formula  space group  case  functional  result  measured
rock-salt yttrium arsenide  -  biaxially strained by -4.5% in the (001) plane, cell otherwise fixed  r2SCAN  density of electronic states g(E) within roughly 0.2 eV on either side of the Fermi level 0.091 states/eV per atom; intraband plasma frequency ω_p (isotropic average) 2.325 eV; ω_p ∥ c 2.196 eV; ⟨ρλ⟩ (orientational average) 68.30 10⁻¹⁶ Ω m²; basal-plane ρλ 65.22 10⁻¹⁶ Ω m²; c-axis resistivity scaling figure of merit (ρ_0λ) 75.45 10⁻¹⁶ Ω m²  -
CdTe  P63/mmc  -  PBE  density of electronic states g(E) within roughly 0.2 eV on either side of the Fermi level 0.210 states/eV per atom; average Fermi velocity 4.539 10⁵ m/s; ΔE relative to the WZ phase 199.9 meV/atom  -
rock-salt TaC  Fm-3m  at 15 GPa  PBEsol  density of electronic states g(E) within roughly 0.2 eV on either side of the Fermi level 0.298 states/eV per atom; average Fermi velocity 9.927 10⁵ m/s; intraband plasma frequency ω_p (isotropic average) 8.519 eV; ⟨ρλ⟩ (orientational average) 6.779 10⁻¹⁶ Ω m²  TaC (Fm-3m) at ambient pressure: plasma energy = 7.9 eV (fit to optical phase data)
Al2CuNi  #123  -  r2SCAN  density of electronic states g(E) within roughly 0.2 eV on either side of the Fermi level 0.213 states/eV per atom; average Fermi velocity 9.603 10⁵ m/s; arithmetic mean of the Voigt and Reuss shear moduli 75.68 GPa; VRH-averaged elastic modulus E 195.5 GPa; C11 210.1 GPa; C12 129.5 GPa  -